hcp Ru [P63/mmc], at 8 gigapascals by DFT-PBEsol (remark: without LO-TO splitting) → highest optical phonon frequency at Γ 283 1/cm
Bi1 F9 Sc2 [Cmmm], using the YSc2F9 cell parameters by DFT-PBEsol (remark: without LO-TO splitting) → highest optical phonon frequency at Γ 648 1/cm
Al1 Li2 Zn1 [Fm-3m] by DFT-PBEsol (remark: without LO-TO splitting) → highest optical phonon frequency at Γ 397 1/cm
O3-type NaCrS2 [R-3m], (0001) biaxial strain, ε = -3% by DFT-r2SCAN (remark: without LO-TO splitting) → highest optical phonon frequency at Γ 361 1/cm
C15 Au2Pb, +3.6% biaxial strain parallel to (110), zero out-of-plane strain by DFT-PBEsol (remark: without LO-TO splitting) → highest optical phonon frequency at Γ 154 1/cm
ordered Ta0.5Nb0.5P [Imm2], uniaxial strain ∥ [100]: -0.5% by DFT-PBEsol (remark: doubtful: the k-mesh, or the interpolation on it, may be too coarse; without LO-TO splitting) → highest optical phonon frequency at Γ 401 1/cm
Bi1 Se1 Te1 Tl1 [C2/m] by AM05 (remark: without LO-TO splitting) → highest optical phonon frequency at Γ 135 1/cm
wurtzite GaN [P63mc] by vdW-DF-C09 (remark: without LO-TO splitting) → highest optical phonon frequency at Γ 665 1/cm [experimental value: highest zone-centre phonon 692 cm⁻¹ (300 K, inelastic x-ray scattering)]
As1 Br1 Cd1 Hg1 [R3m] by DFT-PBEsol (remark: without LO-TO splitting) → highest optical phonon frequency at Γ 196 1/cm
Hg2 Pt1 [P4/mmm], uniaxial strain ∥ [110]: +3% by DFT-PBEsol (remark: without LO-TO splitting) → highest optical phonon frequency at Γ 168 1/cm
TeSe3 [P4/mmm], +1.6% uniaxial strain along [001] by PET-OMAD-S (machine-learned potential) (remark: without LO-TO splitting) → highest optical phonon frequency at Γ 146 1/cm
C1 Nb1 [P-6m2], using the NbN cell parameters by DFT-PBE (remark: without LO-TO splitting) → highest optical phonon frequency at Γ 557 1/cm [experimental value: unstrained C1 Nb1 (Fm-3m): zone-centre TO phonon 17 THz (zone-centre optical mode, TO and LO not distinguished)]